First-principles data

compound	symmetry	system	method	average volume per atom [Å3/atom]	observed
YScIn2N4	Pmm2	-2% uniaxial strain along [001]	r2SCAN meta-GGA	13	-
PdTa	P4/nmm, No. 129	-0.8% uniaxial strain along [100]	r2SCAN meta-GGA	16	-
GaInSb2Se2	Pm, No. 6	-	PET-OMAD-S+D3(BJ) (machine-learned potential)	28	-
ZrAg3KSe4	P-43m, No. 215	-	r2SCAN meta-GGA	30	-
AlCuTa	Imma, No. 74	-	HSEsol	14	-
SnPb2Mg2S5	R3m, No. 160	-2.4% uniaxial strain along [0001]	r2SCAN meta-GGA	22	-
Ni3CoLa4Ca2	Cm, No. 8	-	AM05	25	-
Zr3WC4	Amm2, No. 38	-	HSE06 hybrid DFT	15	-
Zn5Ti	P2/m, No. 10	-	PET-OMat-S (machine-learned potential)	15	-
theta-TaN	P-6m2, No. 187	+0.75% biaxial strain in the (10-10) plane	r2SCAN meta-GGA	11	unstrained TaN (P-6m2): volume = 10.78 Å³/atom (diffraction)
CaCd2P2	P-3m1	-	vdW-DF-cx	22	volume = 22.28 Å³/atom (diffraction)
GeSi9C2	Pmm2	+2.4% uniaxial strain along [100]	r2SCAN meta-GGA	17	-
Ag2BaGeS4	I222, No. 23	-	DFT (PBEsol)	23	Ag2BaGeS4 (I-42m): volume = 23.36 Å³/atom (diffraction)
PtVTa2	P4/mmm, No. 123	-	rev-vdW-DF2	16	-
ZnCuSr2	R3m, No. 160	+2.4% uniaxial strain along [11-20]	r2SCAN meta-GGA	33	-
Bi3Pb2Zn2As	C2, No. 5	-	r2SCAN meta-GGA	33	-
VBa3Se5	I4/mcm, No. 140	-	r2SCAN meta-GGA	31	-
ZnCd3Se4	Amm2, No. 38	-	DFT-LDA	26	-
Zn2PdPt3Si4	C2	-	PET-OMat-S (machine-learned potential)	16	-
NbTaTi2C4	Pmmm, No. 47	-	r2SCAN meta-GGA	11	-
Cu2AgCl4	I-4, No. 82	-	OFR2	22	-
Sn4Se3S3	P2/m, No. 10	-	rVV10	26	-
MgCN2	R-3m	-1% biaxial strain in the (0001) plane	WC	11	-
CdHg3ZnS5	R3m	-	r2SCAN meta-GGA	25	-
Sn2Mg	R-3m, No. 166	-	r2SCAN+rVV10	27	-
GaAuZr2	Cmmm, No. 65	-	HSE06 hybrid DFT	19	-
NaKTeBr6	P312, No. 149	+1% uniaxial strain along [11-20]	r2SCAN meta-GGA	37	-
AlInN2	R-3m, No. 166	-	SCAN	10	-
CdO	P63mc, No. 186	-	MACE-MPA-0 (machine-learned potential)	17	CdO (Fm-3m): volume = 12.94 Å³/atom (diffraction)
VYB4	P6/mmm, No. 191	-	PET-OMAD-S (machine-learned potential)	10	-
Sn2HfBa3O9	P-3m1, No. 164	-	r2SCAN meta-GGA	14	-
TiZrTe4	C2/m, No. 12	at 3 GPa	DFT-LDA	25	-